First-principles data

* cubic cerium hexaboride (Pm-3m): vdW-DF2 longitudinal speed of sound 8.32 km/s, transverse speed of sound 5.15 km/s, Debye temperature 760 K [lab value: Debye temperature = 390 K]
* NaBrO3 (P213): BLYP longitudinal speed of sound 3.70 km/s, transverse speed of sound 2.16 km/s, Debye temperature 280 K [lab value: longitudinal speed of sound = 4 km/s (298 K), transverse speed of sound = 2.235 km/s (cubic, single crystal, 298 K, Hill average of single-crystal constants, adiabatic, ultrasonic pulse), Debye temperature = 217 K (from elastic constants, BrO3 counted as one unit)]
* rutile chromium dioxide (P42/mnm): PBEsol longitudinal speed of sound 9.14 km/s, transverse speed of sound 4.90 km/s, Debye temperature 760 K
* PtAs2 (Pa-3): LAK longitudinal speed of sound 4.99 km/s, transverse speed of sound 3.03 km/s, Debye temperature 372 K [lab value: Debye temperature = 325 K (approximate)]
* La2S3 (Pnma): r2SCAN+D3 longitudinal speed of sound 5.02 km/s, transverse speed of sound 2.72 km/s, Debye temperature 308 K [lab value: Debye temperature = 317 K (α)]
* tetragonal diiron arsenide (P4/nmm): PBEsol longitudinal speed of sound 5.24 km/s, transverse speed of sound 2.32 km/s, Debye temperature 334 K [lab value: Debye temperature = 296 K (polycrystal, calorimetric, low-temperature specific heat)]
* alpha-divanadium carbide: r2SCAN+rVV10 longitudinal speed of sound 8.59 km/s, transverse speed of sound 4.65 km/s, Debye temperature 700 K [lab value: VC0.5 (alloy, orthorhombic, Pbcn): Debye temperature = 490 K (calorimetric)]
* Heusler SnHfNi2: PBE+D3 longitudinal speed of sound 4.55 km/s, transverse speed of sound 2.17 km/s, Debye temperature 290 K [lab value: Debye temperature = 280 K (Heusler)]
* aluminum arsenide: LAK longitudinal speed of sound 6.16 km/s, transverse speed of sound 3.65 km/s, Debye temperature 417 K [lab value: longitudinal speed of sound = 5.7 km/s (approximate, derived from GaAs/AlAs superlattice line frequencies with elastic model, along growth axis, Raman folded acoustic phonons), Debye temperature = 417 K (sphalerite)]
* alpha-bismuth oxide (P21/c): AM05 longitudinal speed of sound 3.15 km/s, transverse speed of sound 1.80 km/s, Debye temperature 229 K [lab value: Debye temperature = 316 K (α)]
* KI (Fm-3m): SCAN longitudinal speed of sound 2.64 km/s, transverse speed of sound 1.47 km/s, Debye temperature 132 K [lab value: longitudinal speed of sound = 2.62 km/s (at 298 K), transverse speed of sound = 1.382 km/s (rock salt, single crystal, 295 K, Hill average of single-crystal constants, ultrasonic pulse), Debye temperature = 132 K (cubic)]
* beta-brass (ZnCu): rev-vdW-DF2 longitudinal speed of sound 4.41 km/s, transverse speed of sound 1.94 km/s, Debye temperature 244 K [lab value: Debye temperature = 249 K (β' (CsCl type), Debye model fit to recoilless fraction, Mössbauer recoilless fraction)]
* orthorhombic Fe2BaSe3 (Pnma): PBE+U longitudinal speed of sound 2.80 km/s, transverse speed of sound 1.45 km/s, Debye temperature 158 K [lab value: Debye temperature = 183 K (polycrystal, calorimetric, T^3 term of a T^3 + T^5 fit to low-temperature heat capacity)]
* tetragonal iron trigallide (P42/mnm): optB86b-vdW longitudinal speed of sound 5.36 km/s, transverse speed of sound 3.14 km/s, Debye temperature 411 K [lab value: Debye temperature = 382 K (single crystal, calorimetric, T^3 term of heat capacity below 3 K)]
* RuIn3 (P42/mnm): vdW-DF-cx longitudinal speed of sound 4.45 km/s, transverse speed of sound 2.51 km/s, Debye temperature 294 K [lab value: Debye temperature = 258 K (single crystal, calorimetric, specific heat)]
* silver: AM05 longitudinal speed of sound 3.90 km/s, transverse speed of sound 1.82 km/s, Debye temperature 235 K [lab value: longitudinal speed of sound = 3700 m/s (298 K, approximate typical value), transverse speed of sound = 1610 m/s (298 K), Debye temperature = 225 K (compiled low-temperature limit)]
* LaV2Al20 (Fd-3m): optB86b-vdW longitudinal speed of sound 7.12 km/s, transverse speed of sound 4.24 km/s, Debye temperature 545 K [lab value: Debye temperature = 430 K (CeCr2Al20-type cubic, powder, calorimetric, heat capacity)]
* orthorhombic iodine: revTPSS longitudinal speed of sound 1.59 km/s, transverse speed of sound 1.02 km/s, Debye temperature 65.1 K [lab value: Debye temperature = 106 K (calorimetric, heat capacity Debye fit)]
* cubic neodymium zirconate (Fd-3m): optB88-vdW longitudinal speed of sound 6.77 km/s, transverse speed of sound 3.78 km/s, Debye temperature 519 K [lab value: Debye temperature = 514 K (pyrochlore, powder, calorimetric, heat capacity)]
* B2 cesium bromide: LAK longitudinal speed of sound 2.73 km/s, transverse speed of sound 1.52 km/s, Debye temperature 147 K [lab value: longitudinal speed of sound = 2.464 km/s (CsCl structure, polycrystal, derived from elastic constants and density, VRH average), transverse speed of sound = 1.413 km/s (CsCl type, single crystal, 286 K, Hill average of single-crystal constants, ultrasonic pulse), Debye temperature = 125 K (from measurements near half the Debye temperature)]
* chalcopyrite copper gallium diselenide (I-42d): LDA longitudinal speed of sound 4.59 km/s, transverse speed of sound 2.40 km/s, Debye temperature 287 K [lab value: Debye temperature = 275 K (chalcopyrite)]
* layered VLiO2 (R-3m): r²SCAN longitudinal speed of sound 7.66 km/s, transverse speed of sound 4.50 km/s, Debye temperature 714 K
* hexagonal ordered Mg0.75Cd0.25 (P63/mmc): revTPSS longitudinal speed of sound 4.57 km/s, transverse speed of sound 2.55 km/s, Debye temperature 304 K [lab value: Debye temperature = 290 K]
* AuCu3-type In3Yb: PBEsol longitudinal speed of sound 3.29 km/s, transverse speed of sound 1.92 km/s, Debye temperature 221 K
* rock salt silver bromide (Fm-3m): BLYP longitudinal speed of sound 2.66 km/s, transverse speed of sound 1.11 km/s, Debye temperature 124 K [lab value: longitudinal speed of sound = 3.06 km/s (low temperature, LA phonon velocity near zone centre), Debye temperature = 150 K]
* hexagonal Co3CeB2 (P6/mmm): BEEF-vdW longitudinal speed of sound 6.45 km/s, transverse speed of sound 3.66 km/s, Debye temperature 540 K [lab value: Debye temperature = 505 K (calorimetric, T^3 term of low-temperature specific heat)]
* marokite (Mn2CaO4): r2SCAN+D4 longitudinal speed of sound 7.07 km/s, transverse speed of sound 4.11 km/s, Debye temperature 611 K
* scheelite-type strontium molybdate (I41/a): r2SCAN+D4 longitudinal speed of sound 5.13 km/s, transverse speed of sound 2.79 km/s, Debye temperature 377 K [lab value: longitudinal speed of sound = 5.106 km/s (298 K, Hill average from single-crystal elastic constants, ultrasonic pulse), transverse speed of sound = 2.83 km/s (298 K, Hill average from single-crystal elastic constants, ultrasonic pulse), Debye temperature = 373 K (calorimetric, relaxation calorimetry)]
* rhombohedral bismuth telluride (R-3m): OFR2 longitudinal speed of sound 2.36 km/s, transverse speed of sound 1.41 km/s, Debye temperature 135 K [lab value: longitudinal speed of sound = 2.8 km/s (polycrystal, 300 K, resonant ultrasound), transverse speed of sound = 1.55 km/s (polycrystal, 300 K, resonant ultrasound), Debye temperature = 164 K (from elastic constants, continuous-wave resonance)]
* C16 NiZr2: r²SCAN longitudinal speed of sound 4.49 km/s, transverse speed of sound 1.56 km/s, Debye temperature 192 K [lab value: longitudinal speed of sound = 4.3 km/s (tetragonal CuAl2-type, 300 K, ultrasonic sound velocity), transverse speed of sound = 1.801 km/s (tetragonal CuAl2-type, 300 K, ultrasonic sound velocity), Debye temperature = 240 K (polycrystal, calorimetric, relaxation calorimetry)]
* hexagonal tungsten carbide (P-6m2): r²SCAN longitudinal speed of sound 7.16 km/s, transverse speed of sound 4.36 km/s, Debye temperature 654 K [lab value: longitudinal speed of sound = 7.18 km/s (ceramic, 98.5% dense, sound velocity measurement), transverse speed of sound = 4.18 km/s (ultrasonic), Debye temperature = 493 K (hexagonal, calorimetric, computed per mole of metal atoms, not per mole of all atoms, low-temperature specific heat)]
* cubic calcium fluoride: r2SCAN+rVV10 longitudinal speed of sound 6.86 km/s, transverse speed of sound 3.73 km/s, Debye temperature 520 K [lab value: longitudinal speed of sound = 6800 m/s, or 6.8 km/s, transverse speed of sound = 3.664 km/s (fluorite, 298 K, Hill average of single-crystal constants, pulse ultrasonic), Debye temperature = 474 K (representative value)]